First-principles data

Crystal	Symmetry	Case	Method	Result	expt.
zinc tin diphosphide	P-4m2, no. 115	-	CAM-B3LYP	calculated min. direct gap 3.841 eV	ZnSnP2 (I-42d): band gap 1.69 eV (295 K, band-to-band photoluminescence)
silver orthothiophosphate	Pmn21, no. 31	-	GW (G0W0@r2SCAN)	calculated min. direct gap 2.155 eV	band gap 2.43 eV (powder, diffuse reflectance)
CoSF	P3m1, no. 156	-	rVV10	calculated min. direct gap 1.081 eV	-
Sr4Sb2O	I4mm, no. 107	+1.2% (001) biaxial strain	HSE06 hybrid DFT	calculated min. direct gap 1.754 eV	-
BaKSb	P4/nmm, no. 129	-	r2SCAN0	calculated min. direct gap 2.257 eV; median optical transition energy E_med 4.456 eV	-
Cd3Be3S5Se	P3m1, no. 156	-	PBE0	calculated min. direct gap 3.092 eV	-
Rb2CsP	Fm-3m, no. 225	keeping the CsRb2As lattice	r2SCAN meta-GGA	calculated min. direct gap 1.352 eV	-
ordered Mg0.5Cd0.5Se	I-42d, no. 122	-	HSE06 hybrid DFT	calculated min. direct gap 2.538 eV	-
Al3In4P6As	Cm, no. 8	keeping the In4Al3P6Sb lattice	HSE06 hybrid DFT	calculated min. direct gap 1.998 eV	-
K2SbO3F	I4mm	-	HSE06 hybrid DFT	calculated min. direct gap 3.278 eV	-
ordered Hg0.25Mg0.5Zn0.25Se0.25Te0.75	Amm2, no. 38	-	HSE06 hybrid DFT	calculated min. direct gap 1.317 eV	-
zirconium disulphide	R-3m, no. 166	+3% biaxial (0001) strain at constant perpendicular cell length	r2SCAN+D3(BJ)	calculated min. direct gap 1.742 eV	-
AgLaOSe	P4/nmm, no. 129	-1% strain applied along the [001] axis	DD-RSH-CAM+SOC	calculated min. direct gap 2.466 eV	-
ordered Mg0.25Cd0.5Zn0.25Te	R3m, no. 160	-	HSE06 hybrid DFT	calculated min. direct gap 1.840 eV	-
AuBaO2	C2/m, no. 12	-	rVV10	calculated min. direct gap 1.313 eV	-
SnLi2Na2O4	C2/m, no. 12	-1.5% strain applied along the [100] axis	CAM-B3LYP	calculated min. direct gap 6.922 eV	-
TlHF2	R-3m, no. 166	-1% strain applied along the [0001] axis	HSE06 hybrid DFT	calculated min. direct gap 5.585 eV	-
AuRb4I3	Cmmm, no. 65	at a pressure of 2 GPa	CAM-B3LYP	calculated min. direct gap 6.644 eV	-
ZrS3	P21/m	+0.75% uniaxial strain along [100]	DFT-LDA	calculated min. direct gap 1.062 eV	unstrained ZrS3 (ZrSe3 type, P21/m): smallest direct gap 2.57 eV (single crystal, E perpendicular to b, optical absorption)
SrCaSn2O6	Imm2	on the lattice of SrPbSn2O6	HSE06 hybrid DFT	calculated min. direct gap 3.373 eV	-
zinc monoxide	P3m1, no. 156	+2.4% (0001) biaxial strain	HSE06 hybrid DFT	calculated min. direct gap 2.346 eV; strain energy 10.61 meV per atom; avg. in-plane stress (+ = tension) 5.839 GPa	unstrained ZnO (wurtzite, P63mc): band gap 3.4 eV (300 K)
PbCd3Se2Te2	Amm2	-	evGW0@r2SCAN	calculated min. direct gap 1.950 eV	-
BaAl2O4	P6322	+1.5% uniaxial strain along [1-100]	B3LYP+SOC	calculated min. direct gap 5.981 eV; strain energy 1.219 meV per atom; tension-positive uniaxial stress 1.699 GPa	BaAl2O4 (P63): optical gap 6.5 eV (roughly, at 10 K, by ultraviolet excitation spectroscopy, on a powder)
Te	P3121	+0.5% uniaxial strain along [0001]	HSE06 hybrid DFT	calculated min. direct gap 1.016 eV	unstrained Te (P3121): band gap 0.33 eV